Q: What does HSE06 hybrid DFT give for MgTe [No. 160] (at 2 gigapascals)?
A: The calculated min. direct gap is 3.521 eV.
As measured, MgTe (F-43m) at ambient pressure has a band gap of 3.5 eV (quoted in the Experimental column of Table 1).

Task: estimate the WC result for MgZnS₂ [No. 115].
Answer: calculated min. direct gap 2.687 eV

Task: estimate the HSE06 hybrid DFT result for Mg₃BeS₄ [No. 166].
Answer: calculated min. direct gap 3.694 eV

Task: estimate the r2SCAN meta-GGA result for OsRuFe₂P₈ [No. 12].
Answer: calculated min. direct gap 0.643 eV

Q: What does DD-RSH-CAM give for CBrN [No. 59] (at 4 gigapascals)?
A: The calculated min. direct gap is 7.926 eV.

Task: estimate the ωB97X result for Al3BP3As [Pmm2] (+1% biaxial strain in the (001) plane).
Answer: calculated min. direct gap 6.099 eV

Q: What does DD-RSH-CAM give for RbLiGeF₆ [No. 149] (+3.6% shear, axes [0001] and [11̄00])?
A: The calculated min. direct gap is 14.03 eV.

Task: estimate the HSE06 hybrid DFT result for Li3ClI2 [Imm2] (+1.5% biaxial strain in the (001) plane, other dimensions held).
Answer: calculated min. direct gap 5.220 eV